Simulation summary

Crystal  Space group  System  Theory  Remark  Result  observed
zinc-blende CdSe  F-43m  +0.75% shear strain between [001] and [110]  PET-OMat-S (machine-learned potential)  -  energy relative to the unstrained cell 0.107 meV/atom; shear stress 0.157 GPa  -
monoclinic potassium manganese sulfide KMnS2  C2/c  -0.8% [100] uniaxial strain  PBE  -  magnetic moment 0.5 μB per atom  -
In4NPAs2  Pm  +2.4% uniaxial strain along [010]  PBEsol+D3  -  volume 24 Å³ per atom  -
rhombohedral scandium indium aluminum oxide ScIn2AlO6  R3  P = 15 GPa  PET-OMat-S (machine-learned potential)  -  volume 11 Å³ per atom  -
NaRu3Si2  P6/mmm  -  PBEsol  -  volume 16 Å³ per atom  -
orthorhombic indium aluminum arsenide InAl3As4  Amm2  -  LDA  -  calculated band gap 1.0 eV  -
cubic AsCu4P3Zn4  P-43m  biaxial ε∥ = -1.5%, (001) plane  PBE  doubtful  energy relative to the unstrained cell 1.822 meV/atom  -
hexagonal scandium gallium nitride ScGa3N4  P-6m2  P = 1.5 GPa  LDA  -  calculated band gap 1.3 eV  -
bismuthinite (bismuth sulphide)  -  biaxial ε∥ = +1.2%, (001) plane  PET-OMat-S+D3(BJ) (machine-learned potential)  -  volume 25 Å³ per atom  unstrained Bi2S3 (Pnma): volume 25.35 Å³/atom (diffraction)
monoclinic barium zirconium aluminum germanide BaZrAl4Ge4  P2/m  biaxially strained by -1.5% in the (001) plane, cell otherwise fixed  PBE  -  density of states within about 0.2 eV of the Fermi level 0.407 states/eV per atom; mean in-plane stress, positive in tension -2.465 GPa  -
cubic AsNa6O8P  P23  -  LDA  -  electron effective mass 0.46 electron masses  -
tetragonal NbTi3Al4 intermetallic  P4/mmm  -  SCAN  doubtful: it includes the strain energy of another functional's geometry  formation energy -0.4 eV per atom  -